crystal, space group, case, theory, theoretical energy gap [eV], experimental value
GaIn2BiTe6, Cm, -, HSE06+D3(BJ), 0.98, -
CoHf3, Cmcm, -, GGA-PBEsol, 0.00, -
palmierite-type V2Sr3O8, -, +1% equibiaxial strain in (10-10), N12, 3.55, "unstrained V2Sr3O8 (R-3m): band gap 3.45 eV (powder, 295 K, UV-visible diffuse reflectance)"
ZnPbMg2Te4, Cm, -, GGA-PBEsol, 1.05, -